Ge2Sb2Se2Te3 (Cm) ([100] axis strained uniaxially by +1%) was studied in PET-OMat-S (machine-learned potential), where its average volume per atom equals 31.0 A^3/atom. Within rigid-ion Morse (force field), ordered Ge0.5Si0.5O2 (Imm2) (pressure: 7.5 GPa) is found to have an average volume per atom of 16.8 A^3/atom. ordered Ge0.125Si0.875C (P3m1) ([0001] axis strained uniaxially by +0.75%) was studied in DFT-PBE, where its average volume per atom equals 10.8 A^3/atom. ordered Zr0.5Hf0.5O2 (Pmmn) (lattice parameters set to ZrTiO4 values) was studied in DFT-r2SCAN, where its conduction-band effective mass equals 1.06 m₀. Within MACE-MPA-0 (machine-learned potential), FeCoPt (I4mm) (remark: without LO-TO splitting) is found to have a highest Γ-point phonon frequency of 210 cm⁻¹. HfGeTe4 (Cmc21) (-0.75% equibiaxial strain in (010)) was studied in PET-OMAD-S+D3(BJ) (machine-learned potential), where its elastic strain energy equals 0.844 meV per atom and its average in-plane stress (tensile positive) equals -0.663 GPa. Within DFT (LDA), Ca5ZnO6 (P-3m1) is found to have a static dielectric constant κ of 18.2. Within DFT-PBEsol, GaAl2N3 (Cmc21) (-0.8% equibiaxial strain in (001)) is found to have a unit cell dimension a of 3.112 Å, a b lattice parameter of 16.15 Å, a lattice constant c of 5.083 Å, a density ρ of 4.310 g/cm^3, an average distance from each atom to its closest neighbor of 1.889 Å and a min. Ga–1NN distance of 1.930 Å. Within MACE-MPA-0 (machine-learned potential), Pb2HfTiO6 (R3m) is found to have a lowest optical phonon frequency at Γ (imaginary shown as negative) of -30.93 cm⁻¹. PtCoNi2Si2 (P3m1) was studied in DFT (LDA), where its N(E) within ~0.2 eV of E_F equals 0.505 states/eV per atom. In the lab, LaCu2 (P6/mmm) shows a volume of 20.76 Å³/atom (diffraction). Within DFT-PBEsol, LaCu2 (P6/mmm) is found to have an average volume per atom of 19.7 A^3/atom. Within DFT-r2SCAN, Al3B5N8 (P3m1) (remark: doubtful: it includes the strain energy of another functional's geometry) is found to have a ΔE_f of -0.61 eV per atom. W2ZrS6 (P3m1) ((0001) biaxial strain, ε_∥ = -1.5%, ε_⊥ = 0) was studied in DFT (LDA) (remark: doubtful), where its N(E) within ~0.2 eV of E_F equals 0.132 states/eV per atom. HfSnO4 (P4/mmm) was studied in DFT-PBEsol, where its ΔE_f equals -2.55 eV per atom. Within AM05, NbTa2CN2 (P-6m2) is found to have a N(E) within ~0.2 eV of E_F of 0.391 states/eV per atom. Within DFT-PBE, ScTi4Fe5Sn5 (R3m) is found to have a ΔE_f of -0.10 eV per atom. MnFeCoNi5 (Pmm2) was studied in MEAM (force field), where its average volume per atom equals 11.3 A^3/atom. Within rev-vdW-DF2, Fe2CoNi (P4/mmm) ([100] axis strained uniaxially by -0.75%) (remark: doubtful: it includes the strain energy of another functional's geometry) is found to have an elastic strain energy of 0.572 meV per atom. Within DFT-PBE, MgZn3O4 (P3m1) is found to have a conduction-band effective mass of 0.20 m₀. Within SevenNet-0 (machine-learned potential), LaMnCuIr2As12 (P-1) is found to have a Hill-averaged shear modulus G_H of 29.01 GPa and an E_Hill of 79.95 GPa. Within DFT-PBEsol, CoPtNi4Cu2 (P3m1) (pressure: 5 GPa) is found to have a unit cell dimension a of 2.531 Å, a lattice constant c of 32.36 Å, a density ρ of 11.39 g/cm^3, an average distance from each atom to its closest neighbor of 2.438 Å, a min. Ni–1NN distance of 2.390 Å and a distance from Ni to its farthest first-shell neighbor of 2.635 Å. hcp Ir (P63/mmc) (+2% biaxial strain in the (0001) plane) was studied in DFT-PBEsol, where its N(E) within ~0.2 eV of E_F equals 1.262 states/eV per atom and its average in-plane stress (tensile positive) equals 12.38 GPa. Mg6ZnS7 (R-3m) was studied in DFT-PBE, where its conduction-band effective mass equals 0.41 m₀. When GaAlO3 (alloy, R-3c) is measured, the band gap is 6.45 eV (film, XPS energy-loss onset). monoclinic GaAlO3 (under +6.75% shear between [001] and [010]) was studied in PBE0@PBE, where its calculated electronic band gap equals 6.02 eV.